Calculated properties

1. Al2CaGe2 (space group No. 164), (10-11)-oriented surface: r2SCAN+rVV10 electron work function 3.6 eV
2. hcp Co (space group P63/mmc), (10-11) surface: DFT (r2SCAN) electron work function 4.8 eV [experimental value: Co (P63/mmc): work function 5 eV (UPS)]
3. Nb3CoSe6 (space group No. 182), (0001)-oriented surface: DFT (r2SCAN) electron work function 4.6 eV
4. La2Mn2Si2N (space group C2/m), (001) surface: DFT (r2SCAN) electron work function 3.0 eV
5. CuPdHf4 (space group No. 65), (010)-oriented surface: DFT-PBEsol electron work function 4.5 eV
6. In3BiTe2 (space group No. 139), (112)-oriented surface: r2SCAN+rVV10 electron work function 4.4 eV
7. FeNb8 (space group No. 69), (100)-oriented surface: r2SCAN+rVV10 electron work function 4.6 eV
8. AgSn4 (space group Ccce), (130) surface: DFT (r2SCAN) electron work function 4.1 eV
9. hexagonal ZrP (space group P63/mmc), (10-10) surface: DFT (r2SCAN) electron work function 4.0 eV
10. Zn2Au4Ag5 (space group No. 10), (10-2)-oriented surface: DFT (r2SCAN) electron work function 4.3 eV
11. Ir6HfY5 (space group No. 65), (010)-oriented surface: DFT (r2SCAN) electron work function 3.5 eV
12. NdGeSi (space group No. 74), (013)-oriented surface: DFT (r2SCAN) electron work function 4.2 eV